Simulation summary

Task: estimate the r2SCANh result for ZnAlAsS (space group Pmn21, No. 31).
Answer: calculated least direct gap 2.74 eV, calculated band gap with spin-orbit coupling 2.70 eV, density 3.91 g/cm³ and energy above competing phases 3 meV/atom

Q: What does HSE06 hybrid DFT give for jadeite (NaAlSi2O6)?
A: The calculated least direct gap is 7.43 eV.

Experiment gives KIO3 (P1) an optical gap of 4.02 eV (single crystal, 298 K, optical absorption edge).
Q: What does HSE06 hybrid DFT give for potassium iodate (space group R3c, No. 161)?
A: The calculated least direct gap is 4.08 eV.

Measurements on Sb2OS2 (P-1) find a density of 4.68 g/cm³ (kermesite).
Q: What does HSE06+D3 give for antimony oxysulfide (space group P-1, No. 2)?
A: The calculated least direct gap is 1.79 eV, the calculated band gap with spin-orbit coupling is 1.74 eV, the density is 5.20 g/cm³ and the energy above competing phases is -3 meV/atom.

Task: estimate the HSE06 hybrid DFT result for HgCdS2 (space group P3m1, No. 156).
Answer: calculated least direct gap 1.14 eV, density 6.08 g/cm³ and energy above competing phases 2 meV/atom

Q: What does HSE06 hybrid DFT give for MgZnS2 (space group P-4m2, No. 115)?
A: The calculated least direct gap is 3.85 eV.

Q: What does HSE06 hybrid DFT give for α-ytterbium dihydride?
A: The calculated least direct gap is 1.93 eV.

Task: estimate the HSE06 hybrid DFT result for Na6CdCl8 (space group Fm-3m).
Answer: calculated least direct gap 5.58 eV, calculated band gap with spin-orbit coupling 5.58 eV, density 2.45 g/cm³ and energy above competing phases -9 meV/atom

Q: What does HSE06 hybrid DFT give for Lu2UO6 (space group Immm, No. 71)?
A: The calculated least direct gap is 3.11 eV, the density is 10.53 g/cm³ and the energy above competing phases is -9 meV/atom.

Task: estimate the HSE06 hybrid DFT result for LiZnBO3 (space group Cc, No. 9).
Answer: calculated least direct gap 5.93 eV, density 3.65 g/cm³ and energy above competing phases 13 meV/atom

Q: What does HSE06 hybrid DFT give for aluminum niobate (space group Cmmm, No. 65)?
A: The calculated least direct gap is 3.05 eV, the density is 4.97 g/cm³ and the energy above competing phases is 89 meV/atom.

Task: estimate the HSE06 hybrid DFT result for AgZnGaTe3 (space group Cm).
Answer: calculated least direct gap 0.91 eV, density 5.72 g/cm³ and energy above competing phases 17 meV/atom

When YZnAsO (P4/nmm) is measured, the band gap is 1.9 eV (optical).
Task: estimate the HSE06 hybrid DFT result for YZnAsO (space group P4/nmm).
Answer: calculated least direct gap 1.81 eV

Q: What does HSE06 hybrid DFT give for Sr3Si2As4 (space group C2/c, No. 15)?
A: The calculated least direct gap is 1.54 eV.

When InVO4 (phase not stated) is measured, the density is 4.61 g/cm³ (crystalline phase).
Q: What does r2SCANh give for indium vanadate-III?
A: The calculated least direct gap is 4.55 eV, the density is 4.73 g/cm³ and the energy above competing phases is -46 meV/atom.

Task: estimate the HSE06 hybrid DFT result for Cu2ZnIn2S5 (space group Cm, No. 8).
Answer: calculated least direct gap 1.19 eV, density 4.55 g/cm³ and energy above competing phases 12 meV/atom

Q: What does r2SCAN+U give for Y5Mo2O12 (space group C2)?
A: The calculated least direct gap is 1.25 eV.

Task: estimate the HSE06 hybrid DFT result for Ca3Nb2O8 (space group C2/m, No. 12).
Answer: calculated least direct gap 5.81 eV

Q: What does HSE06 hybrid DFT give for MgZn3Se4 (space group P-43m, No. 215)?
A: The calculated least direct gap is 2.64 eV.

Experiment gives Ag2S (P21/c) a band gap of 1.0 eV (diffuse reflectance spectroscopy).
Task: estimate the HSE06 hybrid DFT result for silver sulphide (space group Cmcm, No. 63).
Answer: calculated least direct gap 2.26 eV

Task: estimate the HSE06 hybrid DFT result for Hf2TiO6 (space group Pbcn, No. 60).
Answer: calculated least direct gap 5.14 eV

Q: What does r2SCAN meta-GGA give for Mg3Hg2Se5 (space group I-4m2, No. 119)?
A: The calculated least direct gap is 0.98 eV.

Task: estimate the HSE06 hybrid DFT result for double perovskite Sr2MgOsO6.
Answer: calculated least direct gap 0.90 eV, density 6.61 g/cm³ and energy above competing phases -40 meV/atom

In experiments on Cu3AsSe4 (I-42m), the band gap is 0.88 eV (298 K).
Task: estimate the HSE06 hybrid DFT result for Cu3AsSe4 (space group Pmn21, No. 31).
Answer: calculated least direct gap 0.16 eV and calculated band gap with spin-orbit coupling 0.09 eV

Task: estimate the HSE06 hybrid DFT result for Sn2Sb2Te5 (space group P-3m1, No. 164).
Answer: calculated least direct gap 0.65 eV, density 6.18 g/cm³ and energy above competing phases 4 meV/atom

Q: What does HSE06 hybrid DFT give for Sr3Nb2O8 (space group R-3m, No. 166)?
A: The calculated least direct gap is 5.86 eV.

When FeAsSe (P21/c) is measured, the band gap is 0.6 eV (arsenopyrite type, ceramic, thermal gap, from data at 600-900 K, resistivity versus temperature).
Q: What does HSE06 hybrid DFT give for arsenopyrite-type FeAsSe?
A: The calculated least direct gap is 1.33 eV.

Q: What does HSE06 hybrid DFT give for Ca2PbO4 (space group Pbam)?
A: The calculated least direct gap is 3.02 eV.

Experimentally, BaGa2SiSe6 (alloy, R3) has a band gap of 2.88 eV. Experimentally, BaGa2SiSe6 (trigonal, R3) has a band gap of 2.88 eV and a density of 4.984 g/cm³ (X-ray density).
Task: estimate the r2SCANh result for BaGa2SiSe6 (space group P1, No. 1).
Answer: calculated least direct gap 3.40 eV, calculated band gap with spin-orbit coupling 3.18 eV, density 4.82 g/cm³ and energy above competing phases 3 meV/atom

Q: What does HSE06 hybrid DFT give for Ag2MgSiSe4 (space group I-4)?
A: The calculated least direct gap is 2.25 eV.

As measured, HfO2 (P21/c) has a smallest direct gap of 5.61 eV (monoclinic, powder, 300 K, diffuse reflectance).
Task: estimate the r2SCAN meta-GGA result for monoclinic hafnia (space group P21/c, No. 14).
Answer: calculated least direct gap 4.61 eV

Task: estimate the HSE06 hybrid DFT result for Cd2MnSnO6 (space group R3).
Answer: calculated least direct gap 3.57 eV and calculated band gap with spin-orbit coupling 3.50 eV